First-principles data

With DFT-r2SCAN, we obtain for NaTl (Fd-3m) a highest vibration at Γ, without the longitudinal shift of 156 cm⁻¹, a lowest optical vibration of 70 cm⁻¹ and a frequency of Na in step with its own copies of 132 cm⁻¹.
With r2SCAN+rVV10, we obtain for AlAuGeTe3 (R3m) a density of 6.53 g/cm³, an energy above competing phases of 158 meV/atom and a cohesive energy of 3.29 eV/atom.
With r2SCAN+rVV10, we obtain for Sn2CsBr5 (I4/mcm) a density of 4.73 g/cm³, an energy above competing phases of -21 meV/atom and a cohesive energy of 3.07 eV/atom.
Calculations on Au4PbSb3 (Imm2) with DFT-PBEsol yield a coherence length without defects of 731 nm, a product of λ and the phonons' mean square energy of 43 meV², a London penetration depth without defects of 51 nm and a logarithmic mean energy of the phonons that couple of 6.6 meV.
With DFT-r2SCAN, we obtain for rhodium ditelluride (Pnnm) a share of sunlight that a flat surface absorbs of 51 %, a plasmonic quality −ε1/ε2 at 633 nm of 0.00, a reflectance at 633 nm of 43 % and a share of daylight that a film 10 nm thick passes of 26 %.
Calculations on D022 Ni3Ta with DFT-r2SCAN yield a density of 12.35 g/cm³, a cohesive energy of 5.82 eV/atom and a states at Fermi level of 0.36 per eV per atom.
With PET-MAD, harmonic (on a structure that the potential relaxed and DFT didn't), we obtain for CaTa4H5 (I-4m2) (element: H) a lowest optical phonon at Γ (negative if imaginary) by a learned potential of 73 cm⁻¹, a highest phonon at Γ without the LO shift by a learned potential of 1426 cm⁻¹, a lowest phonon among the waves that double the cell (negative if imaginary) by a learned potential of 37 cm⁻¹, a most imaginary phonon (negative, or 0 if there is none) by a learned potential of 0 cm⁻¹, a top of the phonon spectrum by a learned potential of 1482 cm⁻¹ and a mean phonon frequency by a learned potential of 652 cm⁻¹.
Experiment gives Bi2Te3 (R-3m) a formation enthalpy of -77.4 kJ/mol (298 K). With r2SCAN+D4, we obtain for rhombohedral bismuth telluride a formation energy of -0.27 eV per atom.
Experimentally, YAgTe2 (P3m1) has a density of 6.6 g/cm³ (trigonal, CuScS2 type, X-ray). With r2SCAN+rVV10, we obtain for YAgTe2 (P3m1) a density of 5.99 g/cm³, an energy above competing phases of 31 meV/atom and a cohesive energy of 4.18 eV/atom.
With DFT-r2SCAN, we obtain for CsBrCl4 (P-1) a volume of 33.4 Å³ per atom.
Calculations on BeCo2Sc (Fm-3m) with DFT-r2SCAN yield a net magnetic moment of 0.00 μB per atom.
Calculations on TaMg2LuO6 (R3) with DFT-HSE06 yield a calculated least direct gap of 6.30 eV, a density of 7.25 g/cm³ and an energy above competing phases of 35 meV/atom.
With DFT-r2SCAN, we obtain for SnAuSe (P213) a net magnetic moment of 0.00 μB per atom.
With DFT-PBEsol, we obtain for Sn4KRb (Cm) (compare: mixture) a band gap in PBEsol of 0.00 eV.
With DFT-r2SCAN, we obtain for RhCa2H7 (R-3m) an energy above competing phases of 38 meV/atom.
Calculations on BeGeN2 (Pna21) with r2SCAN+rVV10 yield a density of 4.98 g/cm³, an energy above competing phases of -171 meV/atom and a cohesive energy of 5.21 eV/atom.
Calculations on TiCaN2 (Pmmn) with DFT-r2SCAN yield a mean electron effective mass of 0.35 electron masses.
Calculations on Rb2LiGaF6 (R-3m) with DFT-r2SCAN yield a density of 4.30 g/cm³, an energy above competing phases of -18 meV/atom and a cohesive energy of 4.22 eV/atom.
With DD-r2SCANH with spin-orbit coupling, we obtain for Hg4Mg6Sr5P10 (C2/m) an excess of the least direct gap over the band gap by DD-r2SCANH of 0.00 eV.
In experiments on K2Ca(CO3)2 (R-3m), the refractive index is 1.453 (at 589 nm, along c). With HSE06, of the electrons alone, at long wavelengths, we obtain for K2Ca(CO3)2 (R-3m) a refractive index of 1.538 and a birefringence of 0.147.
Calculations on Cu2BaSb2 (P4/nmm) with DFT-r2SCAN yield a spin polarisation of the current, negative for the minority spin of 0.0 %, a lowest plasma frequency of any direction of 2.29 eV, a highest plasma frequency of any direction of 5.28 eV, a resistivity times mean free path of 19.9 10⁻¹⁶ Ω m², a resistivity times mean free path, along the best axis of 14.9 10⁻¹⁶ Ω m² and a resistivity times mean free path, along the worst axis of 61.2 10⁻¹⁶ Ω m².
With DFT-r2SCAN, we obtain for CsW2O6 (Fd-3m) a formation energy of -2.35 eV per atom.
With DFT-r2SCAN, we obtain for Pb3TlRb2F9 (P31m) a density of 6.62 g/cm³, an energy above competing phases of 27 meV/atom and a cohesive energy of 3.87 eV/atom.
Calculations on double perovskite MgPb2TeO6 (R-3) with DFT-r2SCAN yield a mean electron effective mass of 0.63 electron masses.